{"compound": "Cs2CuAsBr6", "space_group": "Fm-3m", "method": "PBEsol", "computed band gap [eV]": 0.2}
{"compound": "villiaumite (NaF)", "system": "-1% uniaxial strain along [110]", "method": "PBE0@PBE", "computed band gap [eV]": 9.0, "measured": "unstrained NaF (Fm-3m): band gap 11.5 eV"}
{"compound": "TaI4", "space_group": "P4/mcc", "method": "PBE", "computed band gap [eV]": 0.0}
{"compound": "CuAu-ordered GaAlN2", "method": "PBE+D3(BJ)", "computed band gap [eV]": 2.7}
{"compound": "24R-SiC", "system": "+1.2% biaxial strain in the (0001) plane", "method": "GFN1-xTB (tight binding)", "computed band gap [eV]": 2.1, "measured": "unstrained SiC (24-layer polytype, R3m): band gap 2.73 eV (optical)"}
{"compound": "SnPb3Se2Te2", "space_group": "Pm", "method": "optB88-vdW", "computed band gap [eV]": 0.3}
{"compound": "Hf2ZrO6", "space_group": "P-3m1", "method": "LDA (VWN)", "computed band gap [eV]": 3.4}
{"compound": "SnGeSiN4", "space_group": "Pm", "system": "+2% biaxial strain in the (001) plane, other dimensions held", "method": "HSE06@PBE", "computed band gap [eV]": 2.5}
{"compound": "C15 ZrCo2", "system": "spins ferromagnetic", "method": "rSCAN", "computed band gap [eV]": 0.0}
{"compound": "LiAgIn2Te4", "space_group": "I-4", "method": "LDA", "computed band gap [eV]": 0.8}
{"compound": "In8PAs7", "space_group": "I-42m", "system": "at 2 GPa", "method": "PBEsol", "computed band gap [eV]": 0.0}
{"compound": "CsNa2CuSe2", "space_group": "P4mm", "method": "PBE", "computed band gap [eV]": 0.5}
{"compound": "Cu7In3", "space_group": "C2", "system": "+2% uniaxial strain along [010]", "method": "PW91+SOC", "computed band gap [eV]": 0.0}
{"compound": "GaAlPAs", "space_group": "R3m", "method": "HSE06@PBE", "computed band gap [eV]": 1.9}
{"compound": "V2SSe3", "space_group": "P3m1", "method": "HSE06", "computed band gap [eV]": 0.0}
{"compound": "CsAuSe", "space_group": "Cmcm", "method": "GW (G₀W₀@PBE)", "computed band gap [eV]": 3.0}
{"compound": "SnSi2Ge3", "space_group": "Imm2", "method": "TASK", "computed band gap [eV]": 0.8}
{"compound": "Cs2AgScCl6", "space_group": "Fm-3m", "method": "PBE0", "computed band gap [eV]": 5.6}
{"compound": "sphalerite-type CdSe", "method": "GW (G₀W₀@PBEsol)", "computed band gap [eV]": 1.2, "measured": "band gap 1.7 eV (sphalerite, 300 K, direct)"}
{"compound": "GeSiO4", "space_group": "Pc", "system": "+1.5% uniaxial strain along [010], other dimensions held", "method": "HSE06@PBE", "computed band gap [eV]": 6.1}
{"compound": "Hf2CS", "space_group": "P63/mmc", "system": "on the lattice of Ti2CS", "method": "r2SCAN+rVV10", "computed band gap [eV]": 0.0}
{"compound": "Ta2WMoSi8", "space_group": "Cmm2", "system": "-2% biaxial strain in the (100) plane", "method": "PBE", "computed band gap [eV]": 0.0}
{"compound": "4H-SnSe2", "space_group": "P63mc", "method": "HSE06@PBE", "computed band gap [eV]": 1.1, "measured": "SnSe2 (phase not stated): band gap 1.0 eV (single crystal, indirect)"}
{"compound": "HfZrO4", "space_group": "Pmmn", "method": "LAK", "computed band gap [eV]": 4.9}